DFT results

We ran HSE06 on ZnHgSeTe (11-20) [No. 160] (6.4 Å thick film) and found that its calculated bandgap is 1.94 eV.

We ran PET-OMat-S (machine-learned potential) on Mg<sub>3</sub>ZnO<sub>4</sub> [No. 221] and found that its cell volume per atom is 9.8 Å^3/atom.

We ran MACE-MPA-0 (machine-learned potential) on AlGaIn₂O₆ [#146] and found that its Voigt–Reuss–Hill shear modulus is 81.32 GPa, its VRH Young's modulus is 210.1 GPa, its ω<sub>max</sub>(Γ) of the simulation cell is 628.1 cm-1, its energy of mixing ΔE<sub>mix</sub> (reference states: AlInO<sub>3</sub> and GaInO<sub>3</sub>, both in space group R3c) is 2.117 meV/atom, its Poisson's ratio from the Hill-averaged bulk and shear moduli is 0.291 and its longitudinal sound velocity v<sub>l</sub> (polycrystalline) is 6.582 km s⁻¹.

We ran r2SCAN on Sr<sub>3</sub>As<sub>4</sub> (010) [No. 43] (4.4 Å thick film) and found that its E<sub>surf</sub> is 0.55 J/m2.

When HgTe (110) [No. 216] (9.2 Å thick film) is calculated with r2SCAN, the E<sub>surf</sub> is 0.14 J/m2.

When monoclinic YNbO<sub>4</sub> (010) (16.4 Å thick film) is calculated with HSE06@PBE, the calculated bandgap is 5.31 eV. Measurements on bulk YNbO4 (monoclinic fergusonite, C2/c) find a band gap of 4.56 eV (powder, 300 K, diffuse reflectance).

When Cd<sub>4</sub>Te<sub>3</sub>Se [No. 215] is calculated with PBE+D3(BJ), the formation energy is -0.39 eV/atom.

We ran PET-OMat-S (machine-learned potential) on Ga<sub>Mg</sub> in MgCu<sub>3</sub>S<sub>2</sub>Se<sub>2</sub> [No. 156] (1/4 substitution) and found that its energy of substitution is 0.44 eV.

When In<sub>2</sub>GaAlP<sub>4</sub> [No. 38] is calculated with PET-OMAD-S (machine-learned potential), the ω<sub>max</sub>(Γ) of the simulation cell is 409.8 cm-1 and the energy of mixing ΔE<sub>mix</sub> (reference states: Ga<sub>3</sub>AlP<sub>4</sub> and In<sub>3</sub>AlP<sub>4</sub>, both in space group Amm2) is 6.339 meV/atom.

We ran r2SCAN on Sc<sub>2</sub>AlGa<sub>3</sub> [No. 166] and found that its electronic DOS in a window of about ±0.4 eV centered on the Fermi energy is 0.441 states/eV per atom and its energy of mixing ΔE<sub>mix</sub> (reference states: ScAl<sub>2</sub> and ScGa<sub>2</sub>, both in space group Fd-3m) is -19.30 meV/atom.

When a neutral I vacancy in a sheet of YCI (24-atom cell) is calculated with PBEsol, the electronic DOS in a window of about ±0.4 eV centered on the Fermi energy is 0.287 states/eV per atom.

We ran revPBE+D3(BJ) on PbSn<sub>3</sub>O<sub>8</sub> (010) [No. 65] (6.9 Å thick film) (remark: doubtful: it includes the strain energy of another functional's geometry) and found that its E<sub>surf</sub> is 1.12 J/m2.

When the (11-20) surface of NbMoN2 [P3m1] (5.8 Å film) is calculated with r2SCAN, the E<sub>surf</sub> is 2.65 J/m2.

When YInSi<sub>2</sub>O<sub>7</sub> [No. 5] is calculated with MACE-MPA-0 (machine-learned potential), the Voigt–Reuss–Hill shear modulus is 58.54 GPa, the VRH Young's modulus is 153.6 GPa, the ω<sub>max</sub>(Γ) of the simulation cell is 1027 cm-1, the energy of mixing ΔE<sub>mix</sub> (reference states: Y<sub>2</sub>Si<sub>2</sub>O<sub>7</sub> and In<sub>2</sub>Si<sub>2</sub>O<sub>7</sub>, both in space group C2/m) is 8.688 meV/atom, the Poisson's ratio from the Hill-averaged bulk and shear moduli is 0.312 and the longitudinal sound velocity v<sub>l</sub> (polycrystalline) is 7.019 km s⁻¹.

When LaYO<sub>3</sub> (11-20) [No. 156] (5.7 Å thick film) is calculated with optB88-vdW, the electron affinity χ is 1.66 eV.

When V<sub>Si</sub> (q = 0) (site 1 of 2) in GeSi<sub>3</sub>O<sub>8</sub> [No. 10] (48-atom cell, chemical potentials of the pure elements) is calculated with r2SCAN, the defect formation enthalpy ΔH<sub>f</sub> is 15.28 eV.

We ran PBEsol on zinc-blende GaP (110) (9.7 Å thick film) (remark: doubtful: it includes the strain energy of another functional's geometry) and found that its E<sub>surf</sub> is 0.88 J/m2. In the lab, it shows a surface energy of 1.9 J/m² (zinc-blende, (110) face).

We ran PBEsol on Ni substituting for Ru in LaRu4P12 [Im-3] (1 in 8) and found that its electronic DOS in a window of about ±0.4 eV centered on the Fermi energy is 0.137 states/eV per atom.

We ran PW91 on Al<sub>4</sub>SbPAs<sub>2</sub> [No. 6] (remark: doubtful: it includes the strain energy of another functional's geometry) and found that its energy of mixing ΔE<sub>mix</sub> (reference states: Al<sub>2</sub>PAs and Al<sub>2</sub>SbAs, both in space group Pmc21) is 29.55 meV/atom.

We ran LDA on V<sub>Ta</sub> (q = 0) in ZrTaB<sub>4</sub> [No. 191] (24 atoms/cell) and found that its electronic DOS in a window of about ±0.4 eV centered on the Fermi energy is 0.131 states/eV per atom.

We ran r2SCAN on Al substituting for Si in Ge2SiC [P-4m2] (1 in 8) and found that its energy of substitution is 0.79 eV.

We ran PBE+D3(BJ) on an atomically thin sheet of BiTaS<sub>4</sub> [No. 8] (3 monolayers) (remark: doubtful: the cells may differ in a second way, such as a distortion that only some of them made, so their differences needn't come from the stated change) and found that its electronic DOS in a window of about ±0.2 eV centered on the Fermi energy is 0.307 states/eV per atom.

We ran PBEsol on TaTiGe<sub>2</sub>Si<sub>2</sub> [No. 22] and found that its unit-cell parameter a is 4.882 Å, its b is 8.423 Å, its c-axis length is 8.662 Å, its density ρ is 8.024 g/cm³, its avg. NN distance r<sub>NN</sub> is 2.569 Å and its average nearest-neighbor distance around Ta (CN = 10) is 2.731 Å.

When ZrTiN<sub>2</sub> [No. 166] is calculated with PBE, the unit-cell parameter a is 3.137 Å and the c-axis length is 30.65 Å.

When K2BiSbO6 [R3] is calculated with PBE, the density ρ is 4.912 g/cm³, the avg. NN distance r<sub>NN</sub> is 2.172 Å, the unit-cell parameter a is 5.646 Å, the c-axis length is 18.55 Å, the average nearest-neighbor distance around Sb (CN = 6) is 2.043 Å and the average nearest-neighbor distance around Bi (CN = 6) is 2.162 Å.

When a neutral C vacancy (next to 3 Si and 1 Sn) in GeSi2C2Sn [Cm] (36-atom cell, from the pure elements) is calculated with LAK (remark: doubtful: it includes the strain energy of another functional's geometry), the defect formation enthalpy ΔH<sub>f</sub> is 1.93 eV.

We ran TPSS on Ti<sub>Si</sub> (q = 0) (6-fold site) in TiIrSi<sub>2</sub> [No. 11] (32 atoms/cell) and found that its electronic DOS in a window of about ±0.4 eV centered on the Fermi energy is 0.542 states/eV per atom.

When a thin (11-20)-oriented layer of Ga<sub>2</sub>AlP<sub>2</sub>Sb (about 8 Å thick, orientation given in the ordered crystal's axes, with bismuth in place of the outermost antimony) is calculated with PBEsol, the electron affinity χ is 4.02 eV.

When ZrScBC2 [Cmcm] is calculated with LDA, the electronic DOS in a window of about ±0.4 eV centered on the Fermi energy is 0.234 states/eV per atom.

When V<sub>Ge</sub> (q = 0) (site 1 of 3) in Ge<sub>3</sub>Si<sub>3</sub>N<sub>8</sub> [No. 6] (28-atom cell, chemical potentials of the pure elements) is calculated with RPBE (remark: doubtful: it includes the strain energy of another functional's geometry), the defect formation enthalpy ΔH<sub>f</sub> is 7.50 eV.

We ran WC on TiVCo<sub>2</sub>Si<sub>2</sub> (010) [No. 11] (3.6 Å thick film) and found that its vacuum work function is 4.46 eV.

When Hg<sub>2</sub>Zn<sub>3</sub>S<sub>5</sub> (11-20) [No. 160] (5.9 Å thick film) is calculated with rev-vdW-DF2, the electron affinity χ is 4.33 eV.